| crystal | space group | case | method | remark | result | measured |
|---|---|---|---|---|---|---|
| Zr₂Cu₄ZnAl | P-3m1, No. 164 | - | DFT-r2SCAN | - | phonon-limited resistivity at 300 K 29.4 μΩ cm | - |
| CdZn6Se7 | R3m | - | DFT-PBEsol | - | bulk modulus 62 GPa | - |
| ordered TiPtGe₀.₅Si₀.₅ | P-4m2, No. 115 | +1.2% biaxial strain in the (001) plane | DFT-HSE06 | - | calculated smallest direct gap 1.618 eV | - |
| Mg₃Zn₃S₂Te₄ | Cm, No. 8 | - | DFT-r2SCAN | - | formation energy -0.92 eV/atom | - |
| NaLiTeO₄ | I-4, No. 82 | - | AFQMC | - | cohesive energy 3.800 eV/atom | - |
| MgTiRuIr | F-43m, No. 216 | -2% biaxial strain in the (111) plane | DFT-r2SCAN | - | lowest optical phonon at the zone centre (negative if imaginary) 167.1 cm⁻¹ | - |
| Hf₅Ni₃ | P4/mmm, No. 123 | - | vdW-DF-cx | - | formation energy -0.35 eV/atom | - |
| Sc2InAlN4 | R3m | +2.25% biaxial strain in the (0001) plane, other dimensions held | DFT-r2SCAN | - | energy relative to the unstrained cell 17.52 meV/atom; mean in-plane stress, positive in tension 11.23 GPa | - |
| In₂Te₅(I) | - | - | r2SCAN+D3(BJ) | - | volume 35.2 Å³/atom | In2Te5 (C2/c): volume = 35.19 Å³/atom (diffraction) |
| ordered ZrZnGa₀.₅Al₀.₅ | P-6m2, No. 187 | - | DFT-HSE06 | - | formation energy -0.51 eV/atom | - |
| CuNb₂S₅O | P1, No. 1 | +4.5% uniaxial strain along [010] | PET-OMAD-S (machine-learned potential) | - | energy relative to the unstrained cell 6.260 meV/atom; uniaxial stress, positive in tension 2.206 GPa | - |
| Zr₄Ta₄Ag₃Au | I4mm, No. 107 | - | PET-OMAD-S (machine-learned potential) | - | transverse speed of sound in a polycrystal 1.997 km/s; elastic Debye temperature 251.8 K | - |
| BaSr2CaSe4 | P2/m | - | DFT-PBEsol | - | hole mass (harmonic mean over directions) 0.464 m_e; shear modulus (Hill average) 27.80 GPa; Young's modulus (Hill average) 69.22 GPa; Poisson's ratio (Hill average) 0.245; longitudinal speed of sound in a polycrystal 4.222 km/s | - |
| Ca₂AgO₆I | R3, No. 146 | - | DFT-PBEsol | without LO-TO splitting | highest zone-center phonon frequency 661 cm-1 | - |
| ordered AlP₀.₁₂₅As₀.₈₇₅ | R3m, No. 160 | - | DFT-HSE06 | - | calculated band gap 2.06 eV | - |
| YTi₂Ga₄ | I4/mmm, No. 139 | - | vdW-DF3-opt2 | - | volume 17.4 Å³/atom | volume = 17.65 Å³/atom (diffraction) |
| Zr₆Ni₂ON | C2/m, No. 12 | - | DFT-PBEsol | - | density of states within about 0.4 eV of the Fermi level 0.617 states/eV per atom; shear modulus (Hill average) 81.65 GPa; Young's modulus (Hill average) 210.7 GPa; highest zone-centre vibration of the computed cell 513.4 cm⁻¹; energy of mixing from Zr3NiO and Zr3NiN in the Cmcm structure -5.128 meV/atom; Poisson's ratio (Hill average) 0.290 | - |
| RbK₂Nb₃O₉ | P3m1, No. 156 | - | PET-MAD-S 1.6 (machine-learned potential) | - | mean lattice thermal conductivity at 300 K 6.047 W/(m K); lattice thermal conductivity across the c axis at 300 K 6.391 W/(m K); lattice thermal conductivity along the c axis at 300 K 5.358 W/(m K); mean lattice thermal conductivity at 300 K with a single isotope of each element 6.069 W/(m K) | - |
| CrFe₂I₆ | C2/m, No. 12 | - | rVV10 | - | density of states within about 0.2 eV of the Fermi level 0.453 states/eV per atom; spin polarisation near the Fermi level 5.34 %; largest spin moment on one atom 3.210 μB | - |
| AlBNP | Pmm2, No. 25 | +1.2% uniaxial strain along [001] | DFT-r2SCAN | - | longest distance from Al to its first shell of neighbours 1.913 Å; mean transverse strain -0.321 % | - |
| TaAsO₅ | P4/n, No. 85 | - | r2SCAN+D3(BJ)-ATM | doubtful | hole mass (harmonic mean over directions) 3.028 m_e | - |
| KTl2TaO4 | Cm | - | SevenNet-0 (machine-learned potential) | - | volume 22.2 Å³/atom | - |
| LaNiO₄ | P-1, No. 2 | +2% uniaxial strain along [001], other dimensions held | DFT-PBEsol | - | mean distance to the nearest neighbour 1.780 Å; shortest distance from La to its first shell of neighbours 2.423 Å; longest distance from La to its first shell of neighbours 2.588 Å | - |
| Co₂Ni₂GaHg₃ | Fmmm, No. 69 | - | DFT-r2SCAN | - | formation energy 0.27 eV/atom | - |